Computed values

Measurements on SrMoO4 (I41/a) find a formation enthalpy of -370.3 kcal/mol (298 K). At the r²SCAN+D4 level, tetragonal SrMoO4 shows an energy of formation of -2.8 eV/atom.
Measurements on Ag2WO4 (phase not stated) find a formation enthalpy of -1.37 eV/atom (298 K). According to GGA-PBEsol, Ag2WO4 (Pnn2, orthorhombic) has an energy of formation of -1.2 eV/atom.
Measurements on Co2FeGe (Fm-3m) find a formation enthalpy of -46.39 kJ/mol (powder, 298 K, high-temperature direct synthesis calorimetry). At the GGA-PBEsol level, L21 Co2FeGe shows an energy of formation of -0.2 eV/atom.
According to revTPSS, NaCrSi2O6 (C2/c, monoclinic) has an energy of formation of -2.5 eV/atom.